[r²SCAN+rVV10] tetragonal Pd2CuAg (space group P4/mmm): density = 11.07 g/cm³, energy above competing phases = 15 meV/atom, cohesive energy = 4.13 eV/atom, states at Fermi level = 0.44 per eV per atom
[learned potential, on a structure that it relaxed and DFT didn't] trigonal Fe2Si (diiron silicide) (space group P-3m1), (11-20) slab: adsorption energy of C by a learned potential, on a structure that it relaxed and DFT didn't = 2.39 eV, adsorption energy of O by a learned potential, on a structure that it relaxed and DFT didn't = -0.48 eV, adsorption energy of C less that of O by a learned potential, on a structure that it relaxed and DFT didn't = 2.88 eV
[QSGW with the vertex] rutile germanium dioxide (space group P42/mnm): band gap by QSGW with the vertex = 5.19 eV, least direct gap by QSGW with the vertex = 5.19 eV; vs expt.: band gap = 4.6 eV (rutile, single crystal, spectroscopic ellipsometry), optical gap = 5.35 eV (rutile, direct-allowed transition)
[r²SCAN+rVV10] In2O3 (space group Pna21): net moment = 0.0 μB/atom
[r²SCAN] monoclinic Na2BeSiSe4 (space group C2): density-of-states mass of the electrons = 0.47 mₑ, density-of-states mass of the holes = 0.69 mₑ, electrons' least distance to the next band, among the states near their edge = 0.31 eV, electron mass in the lightest direction = 0.46 mₑ, electron mass in the heaviest direction = 0.65 mₑ, distance from the electrons' edge to the other spin's = 0.00 eV
[r²SCAN] orthorhombic PdTlPb (space group Fmmm): net moment = 0.0 μB/atom
[r²SCAN, for its lowest face] monoclinic GeTa2O6 (space group C2/c): surface energy = 0.38 J/m², ionisation energy of the face = 6.26 eV
[r²SCAN+U+rVV10] monoclinic FeReO5(130) surface (space group C2/c): surface energy = 0.3 J/m2
[r²SCAN] LaAl2 (space group I41/amd): density = 4.15 g/cm³, energy above competing phases = 37 meV/atom, cohesive energy = 4.21 eV/atom, states at Fermi level = 0.71 per eV per atom; vs expt.: LaAl2 (Fd-3m): density = 4.74 g/cm³ (X-ray density)
[GGA-PBEsol] monoclinic La3Y2Hf5N10 (space group C2/m): volume = 13 Å³/atom
[HSEsol] triclinic Cd2Fe(BF4)2F6 (space group P-1) (remark: the magnetic order is undecided): net moment = 0.2 μB/atom
[r²SCAN] GaAl(BO3)2 (space group P2/c): density = 4.32 g/cm³, energy above competing phases = 4 meV/atom, cohesive energy = 6.23 eV/atom
[r²SCAN] triclinic Li2Ba2Mg2Al2GeSiN8 (space group P1): net moment = 0.0 μB/atom
[HSE06] monoclinic Mg2Nb2O7 (space group C2/m): strongest Raman line above 50 cm⁻¹ in HSE06 = 905 cm⁻¹, scattering efficiency of the strongest Raman line above 50 cm⁻¹ in HSE06 = 185.3 10⁻⁹ per cm and steradian, scattering efficiency of all the Raman lines above 50 cm⁻¹, longitudinal ones aside, in HSE06 = 438.9 10⁻⁹ per cm and steradian, share of the strongest Raman line in the spectrum's area, in HSE06 = 42 %, highest vibration at Γ, without the longitudinal shift, in HSE06 = 937 cm⁻¹
[r²SCAN+rVV10] monoclinic Al17O21N3(001) surface (space group Cm) (remark: may be polar): surface energy = 2.1 J/m2
[r²SCAN] cubic ordered W0.75Mo0.25 (space group Fm-3m): bulk modulus = 309 GPa
[HSE06] monazite-type bismuth phosphate: calculated least direct gap = 5.42 eV, calculated band gap with spin-orbit coupling = 4.62 eV; vs expt.: optical gap = 3.8 eV (from a Tauc plot for an indirect gap, at an unstated temperature, by diffuse reflectance, on a powder)
[r²SCAN] trigonal Mg3Ga12As14 (space group P3m1): net moment = 0.0 μB/atom
[r²SCAN] CsSrI3 (space group Cmcm): volume = 49 Å³/atom
[r²SCAN] cubic Sc6Cu16Al7 (space group Fm-3m): bulk modulus = 118 GPa
[r²SCAN] hexagonal BaNi2P4(10-11) surface (space group P6222), non-spin-polarized: surface energy = 0.7 J/m2
[r²SCAN] cubic Fe3Cd2B (space group P4132): calculated band gap = 0.0 eV
[r²SCAN+rVV10, against HSE06's band edges] trigonal Ba2MgH6 (space group P-3m1), Cs dopant on a Ba site (Cs_Ba): defect's donor level, below the conduction-band bottom = 2.04 eV, defect's acceptor level, above the valence-band top = 1.57 eV, defect's deepest level, from the nearer band edge = 1.57 eV
[r²SCAN] cubic Pd8Zn3Al4Ge(221) surface (space group Pm-3m): surface energy = 1.4 J/m2
[HSE06] tetragonal LiGaTi2N4 (space group I-4): volume = 12 Å³/atom
[r²SCAN+D4] tetragonal Ta2Sb (space group P4/nmm): shear modulus = 43 GPa, Young's modulus = 105 GPa
[r²SCAN] monoclinic V2W4O17 (space group C2/m): net moment = 0.0 μB/atom
[r²SCAN+rVV10] triclinic LiMg2Hg2AlS6 (space group P1): net moment = 0.0 μB/atom
[r²SCAN+rVV10] rhombohedral Cs2Ba3Ag3Au15 (space group R3m): mean surface energy of the equilibrium shape = 0.32 J/m², share of the equilibrium shape on its main form of face = 72 %, flatness of the equilibrium shape = 4.94, elongation of the equilibrium shape = 1, sphericity of the equilibrium shape = 0.62, formation energy of a 5 nm particle = -0.241 eV per atom
[r²SCAN] monoclinic Li6TaSb17O48(021) surface (space group C2/m): surface energy = 1.6 J/m2
[r²SCAN] monoclinic CuNbF8 (space group P2/c): energy of formation = -2.6 eV/atom
[r²SCAN] orthorhombic Sc2TeS2(012) surface (space group Fddd): surface energy = 0.5 J/m2